{"compound": "orthorhombic CH4N2O", "space_group": "P2_12_12, #18", "system": "at p = 0.5 GPa", "method": "PET-MAD-S 1.6+D3(BJ) (machine-learned potential)", "remark": "without LO-TO splitting", "highest optical phonon frequency at Γ [1/cm]": 3606}
{"compound": "monoclinic InAl7As7Bi", "space_group": "Cm, #8", "method": "PET-OMat-S (machine-learned potential)", "E_f [eV/atom]": -0.36}
{"compound": "Yb2PdAuSb2", "space_group": "P-4m2", "method": "DFT (PBEsol)", "minimum optical phonon frequency ω_min at the Γ point (imaginary modes negative) [1/cm]": 63.38}
{"compound": "monoclinic NbAlSc2O7", "space_group": "C2/m, #12", "system": "C2/m ordered phase, 100% dissimilar pairs", "method": "optPBE-vdW", "energy relative to the Cm ordering [meV per atom]": 7.615}
{"compound": "tetragonal Ce2Se2BrCl", "space_group": "P-4m2, #115", "system": "+2% uniaxial deformation along [001]", "method": "OFR2", "volume [Å³ per atom]": 25.0}
{"compound": "trigonal AgLaSeSO8", "space_group": "P3m1, #156", "system": "-2.4% equibiaxial strain in (0001)", "method": "DFT (PBEsol)", "ΔE vs. the undeformed cell [meV per atom]": 6.147, "⟨σ_∥⟩ (tension positive) [GPa]": -2.632}
{"compound": "hexagonal ZnPbSSe", "space_group": "P6_3mc, #186", "method": "WC", "remark": "doubtful: it includes the strain energy of another functional's geometry", "E_f [eV/atom]": -0.45}
{"compound": "trigonal Mo2TiSe6", "space_group": "P3m1, #156", "system": "+3.6% shear deformation between [1-100] and [11-20]", "method": "v2-sregTM", "remark": "doubtful: the average over energy may be far from the value at the Fermi level itself, and can even change the other way", "density of electronic states g(E) within roughly 0.2 eV on either side of the Fermi level [states/eV per atom]": 0.158}
{"compound": "rhombohedral SnInAu2", "space_group": "R-3m, #166", "method": "MACE-MPA-0 (machine-learned potential)", "remark": "doubtful: it relaxed to a cell whose proportions differ from the given one's by over 8%", "Hill shear modulus [GPa]": 8.84, "Hill-averaged Young's modulus [GPa]": 25.16, "ΔE relative to Pmmn [meV per atom]": 51.32, "ν (Hill average)": 0.424, "longitudinal acoustic velocity (polycrystalline average) [km/s]": 2.474, "polycrystalline shear wave velocity [km/s]": 0.901}
{"compound": "tetragonal Au2Mo3", "space_group": "I4/mmm, #139", "method": "HISS+SOC", "density of electronic states g(E) within roughly 0.2 eV on either side of the Fermi level [states/eV per atom]": 0.376}
{"compound": "trigonal Sn2BiAuCu", "space_group": "P3m1, #156", "method": "HSE06 hybrid DFT", "B_0 [GPa]": 64}
{"compound": "orthorhombic ZnSc3S", "space_group": "Cmcm, #63", "method": "DFT (PBEsol)", "computed band gap E_g [eV]": 0.00}
{"compound": "orthorhombic Ta2NaKO6", "space_group": "Amm2, #38", "system": "+3% equibiaxial strain in (001)", "method": "DFT (PBEsol)", "lattice constant a [Å]": 8.175, "lattice parameter b [Å]": 5.783, "lattice constant c [Å]": 5.498, "volumetric mass density [g cm⁻³]": 6.644, "⟨d_NN⟩ [Å]": 2.154, "minimum distance from K to its nearest neighbors [Å]": 2.748}
{"compound": "tetragonal NiCeSi", "space_group": "I4_1md, #109", "method": "HSE06 hybrid DFT", "volume [Å³ per atom]": 18.1}
{"compound": "BeCd5Te6", "space_group": "P3m1", "method": "DFT (PBEsol)", "computed band gap E_g [eV]": 0.87}
{"compound": "monoclinic C7H4BrNO", "space_group": "P2_1, #4", "method": "r2SCAN+D3(BJ)", "remark": "doubtful", "harmonic mean of the directional hole effective masses [mₑ]": 8.973}
{"compound": "rhombohedral Rh3Ti2Y2", "space_group": "R-3m, #166", "system": "in the Y2Hf2Rh3 lattice", "method": "PBEsol+DMFT", "long-time d-shell moment in the paramagnet (maximum over sites) [μB]": 0.121, "largest equal-time local magnetic moment of any d shell [μB]": 1.567, "m*/m_band": 1.096}
{"compound": "trigonal PbBa2Te3", "space_group": "P-3m1, #164", "system": "+2% equibiaxial strain in (0001)", "method": "HSE06 hybrid DFT", "effective mass of electrons [mₑ]": 0.28}
{"compound": "Zn2RhAl3", "space_group": "R-3m", "system": "at 10 GPa", "method": "PET-OMat-S (machine-learned potential)", "Hill shear modulus [GPa]": 47.43, "Hill-averaged Young's modulus [GPa]": 128.0, "C11 [GPa]": 183.8, "C12 [GPa]": 94.19, "C13 [GPa]": 118.8, "C33 [GPa]": 287.7}
{"compound": "PtLi8", "space_group": "I4/mmm", "system": "-3.6% biaxial strain in the (001) plane", "method": "DFT-LDA", "density of electronic states g(E) within roughly 0.2 eV on either side of the Fermi level [states/eV per atom]": 0.400}
{"compound": "KVN2", "space_group": "Fd-3m", "method": "DFT-LDA", "effective mass of electrons [mₑ]": 0.19}
{"compound": "stannite-type CdCu2GeTe4", "method": "B1WC", "computed smallest direct gap [eV]": 0.669}
{"compound": "cubic antiperovskite Ca3GeO", "method": "DFT (PBEsol)", "E_f [eV/atom]": -1.63}
{"compound": "cubic NiV3N", "space_group": "Pm-3m, #221", "method": "HSE06 hybrid DFT", "remark": "doubtful: a missing or small moment may come from starting with too little spin, or none", "B_0 [GPa]": 261}
{"compound": "ZrCo5", "space_group": "F-43m", "method": "r2SCAN meta-GGA", "C44 [GPa]": 92.20, "maximum local spin moment [μB]": 1.884, "μ_orb of the most magnetic element [μB]": 0.085, "ν (Hill average)": 0.349, "longitudinal acoustic velocity (polycrystalline average) [km/s]": 5.507, "polycrystalline shear wave velocity [km/s]": 2.655}
{"compound": "rhombohedral AlGa3BN5", "space_group": "R3m, #160", "method": "DFT-LDA", "volume [Å³ per atom]": 10.0}
{"compound": "hexagonal GaV2Si", "space_group": "P6_3/mmc, #194", "system": "in the Ta2GaSi lattice", "method": "r2SCAN meta-GGA", "⟨d_NN⟩ [Å]": 2.531, "average V-site bond length (6 nearest neighbors) [Å]": 2.604}
{"compound": "Ru2NiSi2", "space_group": "I4mm", "method": "DFT-LDA", "remark": "doubtful: it includes the strain energy of another functional's geometry", "E_f [eV/atom]": -0.50}
{"compound": "Pb2NbN3", "space_group": "C2/c", "method": "r2SCAN meta-GGA", "effective mass of electrons [mₑ]": 0.63}
{"compound": "Cr3C2", "space_group": "Cmcm", "method": "HSE12", "volume [Å³ per atom]": 8.5, "measured": "Cr3C2 (Pnma): volume 8.98 Å³/atom (diffraction)"}
{"compound": "1T-niobium disulfide", "method": "LDA+SOC", "density of electronic states g(E) within roughly 0.2 eV on either side of the Fermi level [states/eV per atom]": 0.613, "Fermi velocity averaged over the Fermi surface [10⁵ m/s]": 4.406}
{"compound": "tetragonal Mo2Co4NbTa", "space_group": "P-4m2, #115", "system": "+1.5% (001) biaxial strain, out-of-plane dimension fixed", "method": "r2SCAN meta-GGA", "⟨d_NN⟩ [Å]": 2.606, "minimum distance from Ta to its nearest neighbors [Å]": 2.607, "largest Ta–ligand distance in the first coordination shell [Å]": 2.623}